1. rhombohedral LaCoO3: r2SCAN+U linear pressure coefficient of E_g -12.8 meV/GPa, calculated volumetric deformation potential of the energy gap 2.40 eV, hydrostatic bulk modulus 187 GPa; vs measured: bulk modulus 122 GPa (295 K, lattice parameters under high pressure)
2. monoclinic BaS2F10 (space group No. 15): r2SCAN+rVV10 linear pressure coefficient of E_g -46.6 meV/GPa, calculated volumetric deformation potential of the energy gap 0.77 eV, calculated rate of change of the minimum vertical gap with the natural logarithm of volume 0.62 eV, hydrostatic bulk modulus 16.5 GPa
3. triclinic (C4H4N2)(C2I2F4) (space group No. 2): r2SCAN+rVV10 linear pressure coefficient of E_g -65.4 meV/GPa, calculated volumetric deformation potential of the energy gap 0.68 eV, calculated rate of change of the minimum vertical gap with the natural logarithm of volume 0.12 eV, hydrostatic bulk modulus 10.4 GPa
4. hexagonal Tl3(CO3)F (space group No. 176): r2SCAN linear pressure coefficient of E_g 5.6 meV/GPa, calculated volumetric deformation potential of the energy gap -0.14 eV, calculated rate of change of the minimum vertical gap with the natural logarithm of volume -2.01 eV, hydrostatic bulk modulus 24.9 GPa
5. triclinic C25H31O2Rh (space group No. 1): r2SCAN+rVV10 linear pressure coefficient of E_g -36.0 meV/GPa, calculated volumetric deformation potential of the energy gap 0.45 eV, calculated rate of change of the minimum vertical gap with the natural logarithm of volume 0.45 eV, hydrostatic bulk modulus 12.4 GPa
6. monoclinic NaPr2(SO4)2F3 (space group No. 15): r2SCAN (remark: 4f levels left out) linear pressure coefficient of E_g 69.2 meV/GPa, calculated volumetric deformation potential of the energy gap -6.39 eV, calculated rate of change of the minimum vertical gap with the natural logarithm of volume -6.53 eV, hydrostatic bulk modulus 92.3 GPa
7. monoclinic SrNb3O7N (space group No. 8): r2SCAN linear pressure coefficient of E_g -6.8 meV/GPa, calculated volumetric deformation potential of the energy gap 0.79 eV, calculated rate of change of the minimum vertical gap with the natural logarithm of volume 0.31 eV, hydrostatic bulk modulus 117 GPa
8. orthorhombic RbNa2BO3 (space group No. 59): r2SCAN linear pressure coefficient of E_g 114 meV/GPa, calculated volumetric deformation potential of the energy gap -6.17 eV, calculated rate of change of the minimum vertical gap with the natural logarithm of volume -6.44 eV, hydrostatic bulk modulus 54.1 GPa